Calculated properties

formula, symmetry, system, functional, remark, result, lab value
Au4Ag2ZnCd, I4/mmm, +1% uniaxial strain along [110], PET-MAD-S 1.6 (machine-learned potential), -, lowest optical phonon at the zone centre (negative if imaginary) 49.03 cm⁻¹, -
intermetallic Sc4Cu3, "R-3m, #166", -, SevenNet-l3i5 (machine-learned potential), -, elastic constant C44 34.15 GPa; Poisson's ratio (Hill average) 0.357; longitudinal speed of sound in a polycrystal 5.160 km/s; transverse speed of sound in a polycrystal 2.431 km/s; elastic Debye temperature 303.7 K, -
NaSeTeY, "I212121, #24", +1.6% (001) biaxial strain, hybrid DFT (HSE06), -, calculated band gap 2.93 eV, -
BLaNNi, "P4/nmm, #129", -, mBEEF, -, density of states within about 0.2 eV of the Fermi level 0.451 states/eV per atom, -
calcium lead bromide Ca2PbBr6, "C2/m, #12", -, r²SCAN+D3(BJ), doubtful, hole mass (harmonic mean over directions) 1.503 m_e, -
intermetallic LiHfRhPb, "F-43m, #216", -, DFT (r2SCAN), -, volume 17.0 Å³/atom, -
potassium lithium titanium telluride K2Li2TiTe4, "C222, #21", -, DFT (r2SCAN), -, lowest optical phonon at the zone centre (negative if imaginary) 26.63 cm⁻¹; mean electronic relative permittivity 4.893; long-wavelength refractive index (mean over directions) 2.212, -
CN3Ti4, "R-3m, #166", -, hybrid DFT (HSE06), -, density of states within about 0.2 eV of the Fermi level 0.284 states/eV per atom, -
intermetallic TiNb2Ru, "F-43m, #216", 9 GPa, DFT (PBEsol), -, lowest optical phonon at the zone centre (negative if imaginary) 201.4 cm⁻¹, -
B2 RuAl, Pm-3m, +4.5% shear strain between [001] and [110], hybrid DFT (HSE06), -, calculated band gap 0.00 eV, "unstrained RuAl (Pm-3m): band gap = 0 eV (metallic, no gap)"
ordered Na0.5Li1.5SrS2, "Cm, #8", using the NaLi3Sr2Se4 cell parameters, DFT (PBEsol), -, calculated band gap 2.99 eV, -
intermetallic ZrTaHf2, "Fm-3m, #225", -, LDA (VWN), -, density of states within about 0.2 eV of the Fermi level 1.826 states/eV per atom; mean Fermi velocity 3.656 10⁵ m/s, -
manganese aluminum oxide MnAlO3, "R-3, #148", -, PET-OMat-S (machine-learned potential), not the ground state; without LO-TO splitting, highest zone-center phonon frequency 629 cm-1, -
intermetallic CaPdAuGa2, "I-4m2, #119", -, hybrid DFT (HSE06), -, calculated band gap 0.00 eV, -
trigonal BaSi2, "P-3m1, #164", "[0001], [1-100] shear strain component = +1.8%", DFT (PBEsol), -, phonon-limited resistivity at 300 K 26.9 μΩ cm, -
Sr2CdBi2, Cmc21, -, TASK, -, calculated smallest direct gap 0.916 eV, -
rubidium rhodium oxide Rb4RhO4, "C2/m, #12", -, DFT (PBEsol), -, bulk modulus 29 GPa, -
AgInO8Te2, "C2/m, #12", -, SevenNet-0 (machine-learned potential), without LO-TO splitting, highest zone-center phonon frequency 772 cm-1, -
silver aluminum sulfide AgAlS2, "P-4m2, #115", 1.5 GPa, DFT (r2SCAN), -, lattice constant a 3.702 Å; lattice constant c 6.060 Å; density 3.978 g/cm³; mean distance to the nearest neighbour 2.330 Å; shortest distance from S to its first shell of neighbours 2.261 Å; longest distance from S to its first shell of neighbours 2.535 Å, "AgAlS2 (chalcopyrite, I-42d) at ambient pressure: density = 3.94 g/cm³"
YIrCoSi2, I-4m2, -, DFT (PBEsol), -, formation energy -1.01 eV/atom, -
BCl2CsO3Zn2, "R32, #155", -0.5% (0001) biaxial strain, SevenNet-0 (machine-learned potential), -, lowest optical phonon at the zone centre (negative if imaginary) 31.73 cm⁻¹, -
intermetallic IrNi, "Pm-3m, #221", -, DFT (r2SCAN), -, density of states within about 0.2 eV of the Fermi level 1.041 states/eV per atom; mean Fermi velocity 4.405 10⁵ m/s, -
intermetallic V3Au5, "Amm2, #38", using the V3Ir5 cell parameters, DFT (PBEsol), doubtful, density of states within about 0.2 eV of the Fermi level 1.021 states/eV per atom; spin polarisation near the Fermi level 18.49 %; largest spin moment on one atom 1.196 μB, -
strontium platinum germanide SrPtGe3, "I4mm, #107", "ε_[001] = +2.4%, uniaxial", DFT (PBEsol), -, lowest optical phonon at the zone centre (negative if imaginary) 89.62 cm⁻¹, -
intermetallic MgCaPt2Al2, "P-3m1, #164", -, MACE-MPA-0 (machine-learned potential), -, volume 19.4 Å³/atom, -
lanthanum palladium arsenide LaPd2As2, "Fmmm, #69", -, HISS+SOC, -, calculated band gap 0.00 eV, "LaPd2As2 (collapsed 122 structure): band gap = 0 eV (a metal, no gap)"
ordered In0.5Al0.5As0.75Sb0.25, "Pmm2, #25", -, DFT (PBEsol), -, lowest optical phonon at the zone centre (negative if imaginary) 42.56 cm⁻¹; mean lattice thermal conductivity at 300 K 13.10 W/(m K); mean lattice thermal conductivity at 300 K with a single isotope of each element 13.14 W/(m K), -
Y2Ag2Ga, Cmmm, on the lattice of Y2Cu2Ga, hybrid DFT (HSE06), without LO-TO splitting, highest zone-center phonon frequency 223 cm-1, -
silver thallium sulfide AgTlS2, "P-4m2, #115", -, DFT (PBEsol), without LO-TO splitting, highest zone-center phonon frequency 255 cm-1, -
La2Ni2Sn, Immm, -, r²SCAN+rVV10+SOC, -, volume 21.9 Å³/atom, -
ordered In0.25Ga0.75As0.5Sb0.5, "R3m, #160", +1.5% (11-20) biaxial strain, r²SCAN0+SOC, -, "mean in-plane stress, positive in tension 2.141 GPa", -
BeZnSe2, P-4m2, -, hybrid DFT (HSE06), -, calculated band gap 3.58 eV, -